With HSEsol, we obtain for HfOS in P4/nmm a formation enthalpy of -2.76 eV per atom.
Calculations on a (0001)-oriented surface of (SF$_{6}$)(F$_{2}$) in R$\bar{3}$ with r2SCAN+rVV10 yield a surface energy γ of 0.08 J m-2.
Calculations on W$_{3}$Ru$_{2}$SiC in Fd$\bar{3}$m with r²SCAN yield a cell volume per atom of 13.0 Å³/atom.
With r2SCAN+rVV10, we obtain for Hf$_{3}$CoCu$_{3}$Si$_{2}$ in P$\bar{6}$2m (remark: the magnetic order is undecided) a maximum local magnetic moment of 0.84 μB, a net magnetization of 0.00 T, an abs(P(E$_{F}$)) of 0.00 % and an energy gain of the FM state over the most stable alternative spin configuration of -1 meV per magnetic atom.
With r2SCAN+rVV10, we obtain for GeSi$_{11}$C$_{12}$ in P31m a net magnetic moment μ of 0.00 Bohr magnetons per atom.
Calculations on zinc-blende GeSi in F-43m with r2SCAN+rVV10 yield a formation enthalpy of 0.01 eV per atom.
Calculations on Sc$_{2}$SnO$_{5}$ in Pnnm with r²SCAN yield a cell volume per atom of 15.6 Å³/atom.
Calculations on LiScNiGe in F$\bar{4}$3m with r2SCAN+rVV10 yield a formation enthalpy of -0.66 eV per atom.
With r²SCAN, we obtain for Cr$_{3}$B$_{4}$ in Immm a calculated density of 5.77 g/cm3, a formation energy with respect to competing phases of 11 meV/atom, a cohesive energy of 5.41 eV per atom and a Fermi-level density of states of 0.44 per eV per atom. In experiments on Cr3B4 (Immm), the density is 5.76 g/cm³ (orthorhombic).
With DD-RSH-CAM with spin-orbit coupling, we obtain for HgZn$_{5}$O$_{6}$ in P31m a computed band-gap energy of 2.30 eV.
With r²SCAN, we obtain for LiHoTe$_{2}$ in R$\bar{3}$m (remark: 4f moments left out) a net magnetic moment μ of 0.00 Bohr magnetons per atom.
Calculations on rock salt manganese(II) oxide in Fm$\bar{3}$m with r2SCAN+U yield a cell volume per atom of 11.0 Å³/atom. Experimentally, MnO (Fm-3m) has a volume of 10.99 Å³/atom (diffraction).